First-principles data

Compound & Space group & Case & Theory & Remark & top zone-centre optical mode [cm⁻¹] & observed \\
\hline
MgPt2In & I4/mmm & - & HSE06 hybrid DFT & without LO-TO splitting & 287 & - \\
tetragonal Cu1 Nb2 Sn1 & P4/mmm & - & optPBE-vdW & without LO-TO splitting & 236 & - \\
orthorhombic C1 N1 Ru2 Ti2 & Imm2 & - & PET-OMAD-S (machine-learned potential) & without LO-TO splitting & 664 & - \\
cubic Cs1 Ga1 H4 & F-43m & - & DFT (PBEsol) & without LO-TO splitting & 1778 & - \\
triclinic B2 Ge1 O3 S3 Zr1 & P1 & - & DFT (PBEsol) & without LO-TO splitting & 1298 & - \\
rhombohedral Al1 As4 In2 Sc1 & R3m & fixed In2GaAlAs4 cell & r2SCAN meta-GGA & without LO-TO splitting & 379 & - \\
tetragonal Ni2 Sc3 Zn1 & P4/mmm & (100) in-plane biaxial strain of -1.2% & r2SCAN meta-GGA & without LO-TO splitting & 279 & - \\
VNbMoP3 & R3 & -0.8% biaxial strain in the (0001) plane & HSE06 hybrid DFT & without LO-TO splitting & 429 & - \\
rhombohedral Be1 S4 Te1 Zn4 & R3m & uniaxially strained by -1.2% along [11-20] & PET-MAD-S 1.6 (machine-learned potential) & without LO-TO splitting & 612 & - \\
triclinic C2 Cu1 N2 O2 & P-1 & - & r²SCAN+D3(BJ) & not the ground state; without LO-TO splitting & 2287 & - \\
triclinic N1 O2 & P-1 & P = 8 GPa & DFT-LDA & without LO-TO splitting & 1795 & N1 O2 (Im-3) at ambient pressure: highest zone-centre phonon 1724 cm⁻¹ (Raman) \\
tetragonal Co2 Pd1 Pt1 Si2 & P4mm & uniaxially strained by +0.75% along [110] & HSE06 hybrid DFT & without LO-TO splitting & 445 & - \\
monoclinic Cu2GeS3 & Cc & +1.5% biaxial strain in the (010) plane, other dimensions held & DFT (PBEsol) & without LO-TO splitting & 373 & - \\
antiperovskite Sr3SnO & - & (001) in-plane biaxial strain of -1.2% & MACE-MPA-0 (machine-learned potential) & without LO-TO splitting & 234 & - \\
trigonal ordered Sn0.75Ge0.25S0.5Se1.5 & P3m1 & (0001) in-plane biaxial strain of -1.6% & MACE-MPA-0+D3(BJ) (machine-learned potential) & without LO-TO splitting & 326 & - \\
trigonal Al3 As1 N1 P1 & P3m1 & uniaxial ε_[1-100] = +2%, ε⊥ = 0 & r2SCAN meta-GGA & without LO-TO splitting & 711 & - \\
hexagonal As2 Ti6 Zn1 & P-62m & - & HSE06 hybrid DFT & without LO-TO splitting & 335 & - \\
RhPtNiAl3 & P4mm & - & DFT (PBEsol) & without LO-TO splitting & 375 & - \\
Ti2WSi6 & C222 & - & SevenNet-0 (machine-learned potential) & without LO-TO splitting & 356 & - \\
orthorhombic ordered Mg0.5Hg0.5S0.25Se0.25Te0.5 & Cmm2 & fixed Cd2Hg2SSeTe2 cell & r2SCAN meta-GGA & without LO-TO splitting & 300 & - \\
tetragonal Nb3 V1 W2 & P4/mmm & - & SevenNet-0 (machine-learned potential) & without LO-TO splitting & 208 & - \\
rhombohedral Ge1 Sb2 Se2 Te2 & R-3m & (10-10) in-plane biaxial strain of +1% & r2SCAN meta-GGA & without LO-TO splitting & 175 & - \\
InAl4P3As2 & I-4m2 & on the lattice of InGa4P3As2 & PET-MAD-S 1.6 (machine-learned potential) & without LO-TO splitting & 461 & - \\
orthorhombic Al1 Au3 Zn2 & Cmmm & P = 7.5 GPa & r2SCAN meta-GGA & without LO-TO splitting & 278 & - \\